{"formula": "CaMgVI6", "sg": "P312, trigonal", "case": "biaxially strained by +2% in the (0001) plane", "xc": "rVV10", "remark": "without LO-TO splitting", "top zone-centre optical mode [cm^-1]": 207}
{"formula": "ordered Ga2.5Al0.5N2As", "sg": "P3m1, trigonal", "xc": "r²SCAN", "volume per atom [Å3/atom]": 14.5}
{"formula": "NaAgCaPbCl6", "sg": "R3, rhombohedral", "xc": "PBEsol+D3(BJ)", "remark": "doubtful: it includes the strain energy of another functional's geometry", "mixing enthalpy with respect to R3 Na2CaPbCl6 and R3 Ag2CaPbCl6 [meV/atom]": 2.896}
{"formula": "Ti3Nb3C4N2", "sg": "P4mm, tetragonal", "xc": "r²SCAN", "density of states within about 0.4 eV of the Fermi energy [states/eV per atom]": 0.364}
{"formula": "Hf4AlC2Te", "sg": "P-6m2, hexagonal", "xc": "AM05", "density of states within about 0.2 eV of the Fermi energy [states/eV per atom]": 0.204}
{"formula": "BaZnOS", "sg": "P6_3mc, hexagonal", "xc": "PBEsol+U", "volume per atom [Å3/atom]": 20.9, "experimental value": "BaZnOS (Cmcm): volume = 19.47 Å³/atom (240 K, diffraction)"}
{"formula": "YSc2Cu3O6", "sg": "C2/m, monoclinic", "xc": "r²SCAN", "remark": "doubtful", "average electron effective mass [m_0]": 0.70}
{"formula": "Be2SeTe", "sg": "I-42d", "case": "+0.75% biaxial strain in the (100) plane", "xc": "r²SCAN", "remark": "without LO-TO splitting", "top zone-centre optical mode [cm^-1]": 564}
{"formula": "ordered Cd0.5Mg0.5S0.5Se0.5", "sg": "Cm, monoclinic", "xc": "HSE06", "unit cell dimension a [Å]": 15.39, "unit-cell edge length b [Å]": 4.186, "length of lattice vector c [Å]": 7.251, "mass per unit volume [g/cm^3]": 3.990, "average nearest-neighbour interatomic distance [Å]": 2.523, "angle between the a and c axes of the conventional cell [deg]": 118.0}
{"formula": "ZrTa2W3", "sg": "P2/m, monoclinic", "xc": "MACE-MPA-0 (machine-learned potential)", "remark": "without LO-TO splitting", "top zone-centre optical mode [cm^-1]": 187}
{"formula": "ordered NbGa0.5Al1.5", "sg": "R-3m, rhombohedral", "xc": "WC", "density of states within about 0.2 eV of the Fermi energy [states/eV per atom]": 0.590}
{"formula": "NbTi5C6", "sg": "P-3m1", "xc": "r2SCAN+SOC", "volume per atom [Å3/atom]": 10.3}